When AuIn4 (space group I4/mmm) is calculated with PET-OMat-S (machine-learned potential) (remark: doubtful: it relaxed to a cell whose proportions differ from the given one's by over 8%), the V/N is 25 Å³/atom. We ran DFT (PBEsol) on Al₄AsSb₃ (space group R3m, no. 160) and found that its V/N is 28 Å³/atom. We ran DFT (PBEsol) on Au₄AgIn₂Sn (space group Pmm2, no. 25) (-2.25% [100] uniaxial strain) and found that its V/N is 20 Å³/atom. We ran PBE+U on LiFeRhF₆ (space group P4₂nm, no. 102) and found that its V/N is 12 Å³/atom. We ran PET-OMAD-S (machine-learned potential) on In₂YAlN₄ (space group P3m1, no. 156) (+1.5% equibiaxial strain in (0001)) and found that its V/N is 15 Å³/atom. We ran PW91 on Ta (space group Im-3m) and found that its V/N is 18 Å³/atom. Experiment gives it a volume of 18.06 Å³/atom (diffraction). When HfTaMoC3 (space group P-3m1) (at 15 GPa) is calculated with DFT (r2SCAN), the V/N is 11 Å³/atom. When hafnium ditelluride (space group P6₃/mmc, no. 194) is calculated with r2SCAN+D3(BJ), the V/N is 31 Å³/atom. When WTa₃Si₂Ge₂ (space group Pm, no. 6) is calculated with DFT (r2SCAN), the V/N is 16 Å³/atom. When rhodium ditelluride (space group Pnnm, no. 58) (+0.5% [010] uniaxial strain) is calculated with PET-OMat-S (machine-learned potential), the V/N is 24 Å³/atom. Experimentally, unstrained RhTe2 (Pa-3) has a volume of 22.27 Å³/atom (diffraction). When SnGeO₂ (space group P4/nmm, no. 129) is calculated with rVV10, the V/N is 17 Å³/atom. When vacancy-ordered double perovskite rubidium hexachlorozirconate is calculated with DFT (PBE), the V/N is 32 Å³/atom. Measurements on it find a volume of 29.29 Å³/atom (diffraction).